Computed values

When zinc blende gallium monophosphide (F-43m) is calculated with PET-OMAD-S (machine-learned potential), the average volume per atom is 20.1 Å³/atom. Experimentally, GaP (F-43m) has a volume of 20.24 Å³/atom (diffraction).
We ran PET-MAD-S 1.6 (machine-learned potential) on Na4LiF5 (I4/mmm) (+1% biaxial strain in the (001) plane) and found that its average volume per atom is 11.7 Å³/atom.
We ran MEAM (force field) on PdNi3 (Cmmm) (-3.6% biaxial strain in the (100) plane) and found that its average volume per atom is 11.7 Å³/atom.
We ran MACE-MPA-0+D3(BJ) (machine-learned potential) on 2H-WSe2 (P63/mmc) (-1.6% uniaxial strain along [1-100]) and found that its average volume per atom is 20.4 Å³/atom. In the lab, unstrained WSe2 (P63/mmc) shows a volume of 20.26 Å³/atom (diffraction).
We ran GFN1-xTB (tight binding) on GaB5N3P3 (Amm2) (at 1.5 GPa) and found that its average volume per atom is 13.1 Å³/atom.
When strontium titanium ruthenium oxide (Sr2TiRuO6) (P4/mmm) (external pressure of 10 GPa) is calculated with PBE, the average volume per atom is 11.7 Å³/atom.
We ran WC on SnO2 (tin(IV) oxide) (P4_2/nmc) and found that its average volume per atom is 11.6 Å³/atom. Experimentally, SnO2 (P42/mnm) has a volume of 11.91 Å³/atom (diffraction).
We ran PET-OMat-S (machine-learned potential) on ordered Ta0.5Nb0.5As0.5P0.5 (Imm2) and found that its average volume per atom is 16.9 Å³/atom.
When InSbSe3 (R3m) ((0001) in-plane biaxial strain of -0.75%) is calculated with rVV10, the average volume per atom is 27.2 Å³/atom.
We ran LDA on ordered CuIn0.25Ga0.75O2 (C2/m) ((001) in-plane biaxial strain of -0.8%) and found that its average volume per atom is 11.1 Å³/atom.
We ran PBE on GeC (germanium carbide) (Pm) (under uniaxial strain of +0.5% in the [100] direction) and found that its average volume per atom is 12.6 Å³/atom.
We ran PET-OMAD-S+D3(BJ) (machine-learned potential) on magnesium zinc tin selenide (MgZnSnSe4) (I-4) and found that its average volume per atom is 24.9 Å³/atom.
We ran PET-OMAD-S (machine-learned potential) on ordered Si0.5Ge0.5 (P6_3mc) ((11-20) in-plane biaxial strain of -3%) and found that its average volume per atom is 20.5 Å³/atom.
When YTaO4 (P-4m2) is calculated with PBEsol, the average volume per atom is 11.2 Å³/atom. In the lab, YTaO4 (P2/c) shows a volume of 12.22 Å³/atom (diffraction).
We ran PET-OMat-S+D3(BJ) (machine-learned potential) on ordered GaSe0.5S0.5 (R3m) (external pressure of 3 GPa) and found that its average volume per atom is 21.3 Å³/atom.
We ran PBE on manganese nickel oxide (MnNiO2) (P3m1) and found that its average volume per atom is 10.0 Å³/atom.
We ran revPBE on intermetallic CoFe (Cmmm) ((001) in-plane biaxial strain of -3%) and found that its average volume per atom is 11.3 Å³/atom. Experiment gives unstrained CoFe (Pm-3m) a volume of 11.66 Å³/atom (diffraction).
We ran vdW-DF-C09 on hafnium zirconium tin selenide (Hf2ZrSnSe8) (P2/m) and found that its average volume per atom is 25.0 Å³/atom.
We ran PBE on tantalum aluminum carbide (Ta3AlC2) (P6_3/mmc) ((0001) in-plane biaxial strain of -2.25%) and found that its average volume per atom is 13.0 Å³/atom. In experiments on unstrained Ta3AlC2 (P63/mmc), the volume is 13.32 Å³/atom (293 K, diffraction).
When niobium chromium nitride (Nb3Cr2N5) (C2/m) is calculated with PET-OMat-S (machine-learned potential), the average volume per atom is 10.2 Å³/atom.
We ran PBE on ordered In0.4Ga0.2Al0.4P (Cm) ((010) in-plane biaxial strain of -3%) and found that its average volume per atom is 22.0 Å³/atom.
When zinc tin oxide (ZnSnO2) (Pmm2) (external pressure of 4 GPa) is calculated with PET-MAD-S 1.6+D3(BJ) (machine-learned potential), the average volume per atom is 14.5 Å³/atom.
We ran PBEsol on NbMoCu6 (P-6m2) (at 2 GPa) and found that its average volume per atom is 12.7 Å³/atom.
We ran optB88-vdW on B2NP (P-6m2) and found that its average volume per atom is 12.4 Å³/atom.
When strontium titanium tin oxide (Sr2TiSnO6) (P4/mmm) is calculated with MACE-MPA-0 (machine-learned potential), the average volume per atom is 13.0 Å³/atom.
When TiBiAl2O6 (R3) is calculated with PBEsol, the average volume per atom is 10.3 Å³/atom.
We ran MACE-MPA-0 (machine-learned potential) on B4Ge (R-3m) and found that its average volume per atom is 9.6 Å³/atom.
We ran GFN1-xTB (tight binding) on rock salt vanadium(IV) carbide (Fm-3m) ((001) in-plane biaxial strain of -0.8%) and found that its average volume per atom is 8.7 Å³/atom. In experiments on unstrained VC (Fm-3m), the volume is 9.14 Å³/atom (diffraction).
When Ti8CN3 (C222) (+1.2% biaxial strain in the (001) plane) is calculated with PET-MAD-S 1.6 (machine-learned potential), the average volume per atom is 12.9 Å³/atom.
When face-centered cubic lanthanum metal is calculated with optB86b-vdW, the average volume per atom is 35.1 Å³/atom. In experiments on it, the volume is 37.03 Å³/atom (diffraction).
We ran PBE+D3(BJ) on As4P3Cl3 (Pc) (+0.75% biaxial strain in the (001) plane) and found that its average volume per atom is 24.1 Å³/atom.
We ran PET-OMAD-S+D3(BJ) (machine-learned potential) on ordered Ga0.5Sc0.5N (R-3m) and found that its average volume per atom is 10.1 Å³/atom.